{"compound": "O3TiV", "space_group": "Pnma, orthorhombic", "method": "r2SCAN+U", "volume [Å³ per atom]": 10.1}
{"compound": "Mn3Se5Si", "space_group": "P21/c, monoclinic", "method": "r2SCAN+rVV10", "largest atomic moment [μB]": 4.29, "magnetisation [T]": 0.00, "lead of parallel spins over the best other order [meV per magnetic atom]": -92}
{"compound": "Pd3Si", "space_group": "I4/mcm, tetragonal", "experiment": "Pd3Si (Fe3C type, Pnma): density = 10.12 g/cm³", "method": "r²SCAN", "density [g/cm³]": 10.09, "energy above competing phases [meV/atom]": 83, "cohesive energy [eV/atom]": 4.77, "states at Fermi level [per eV per atom]": 0.16}
{"compound": "Ag3Bi2Cs3", "space_group": "Cmcm, orthorhombic", "method": "r²SCAN", "net magnetic moment [μB per atom]": 0.00}
{"compound": "NO2", "space_group": "Pnma, orthorhombic", "experiment": "NO2 (P21/c): volume = 13.54 Å³/atom (228 K, diffraction)", "method": "rev-vdW-DF2", "volume [Å³ per atom]": 12.9}
{"compound": "α-Ge3N4 (10-10)", "method": "r²SCAN", "surface energy [J/m²]": 2.32}
{"compound": "BaCu2O4", "space_group": "P4/mnc, tetragonal", "system": "non-spin-polarized", "method": "r²SCAN", "density [g/cm³]": 4.94, "cohesive energy [eV/atom]": 4.42}
{"compound": "Al3GeMn", "space_group": "Cmcm, orthorhombic", "method": "r²SCAN", "largest atomic moment [μB]": 3.34, "magnetisation [T]": 0.00, "size of the spin polarisation at Fermi level [%]": 0.00, "lead of parallel spins over the best other order [meV per magnetic atom]": -113}